DFT results

B2 LaMg in No. 221 | HSE03 | mean atomic volume 31.5 Å³ per atom [lab value: volume = 31.17 Å³/atom (diffraction)]
SnSi6C in No. 111 | MS2 | mean atomic volume 18.5 Å³ per atom
Ga3Y6Zn2Si in No. 107 | DFT-PBEsol | mean atomic volume 21.6 Å³ per atom
HgZnMg2S4 in No. 111 | DFT-r2SCAN | mean atomic volume 22.6 Å³ per atom
Rb4LiI5 in R-3m | MACE-MPA-0 (machine-learned potential) | mean atomic volume 46.0 Å³ per atom
AlGaCu2S4 in No. 121 | MACE-MPA-0 (machine-learned potential) | mean atomic volume 19.0 Å³ per atom
Ba2HfS2Se2 in I4/mmm, -1.2% biaxial strain in the (001) plane | DFT-PBEsol | mean atomic volume 27.3 Å³ per atom
Hf2CuNi3Al2 in P-4m2 | r2SCAN+rVV10 | mean atomic volume 13.9 Å³ per atom
La2Au4ZnGaIn2 in C222 | DFT-HSE06 | mean atomic volume 22.7 Å³ per atom
PdSe2Br6 in No. 2, pressurized to 1 GPa | r2SCAN+D3(BJ) | mean atomic volume 28.6 Å³ per atom
Ga2ScLa in No. 123 | PET-MAD-S 1.6 (machine-learned potential) | mean atomic volume 22.4 Å³ per atom
Zn2CuTa in No. 123 | DFT-PBEsol | mean atomic volume 13.9 Å³ per atom
TaCu2 in P6/mmm | BEEF-vdW | mean atomic volume 14.1 Å³ per atom
Al3InAs4 in No. 25 | r2SCAN+D3(BJ)-ATM | mean atomic volume 23.9 Å³ per atom
Z phase (CrNbN) | DFT (LDA) | mean atomic volume 10.7 Å³ per atom [lab value: volume = 11.36 Å³/atom (diffraction)]
InN in No. 187 | DFT (LDA) | mean atomic volume 12.7 Å³ per atom [lab value: InN (P63mc): volume = 15.39 Å³/atom (diffraction)]
AlNiRuMn in No. 216, ε_[001] = +2.25%, uniaxial | DFT-HSE06 | mean atomic volume 13.1 Å³ per atom
LaGeTaO6 in No. 163 | MACE-MPA-0 (machine-learned potential) | mean atomic volume 13.5 Å³ per atom
AlSc5N6 in No. 47 | SevenNet-0 (machine-learned potential) | mean atomic volume 11.0 Å³ per atom
GaRhHf4 in No. 123 | DFT-r2SCAN | mean atomic volume 19.1 Å³ per atom
TaHf3C2N2 in No. 123 | DFT-PBEsol | mean atomic volume 11.5 Å³ per atom
ZnSrO2 in No. 166 | LDA+U | mean atomic volume 17.5 Å³ per atom [lab value: ZnSrO2 (Pnma): volume = 13.90 Å³/atom (diffraction)]
ScYAl2N4 in P2/m | PET-OMAD-S (machine-learned potential) | mean atomic volume 10.5 Å³ per atom
Zn8SSe7 in P3m1 | DFT (LDA) | mean atomic volume 21.4 Å³ per atom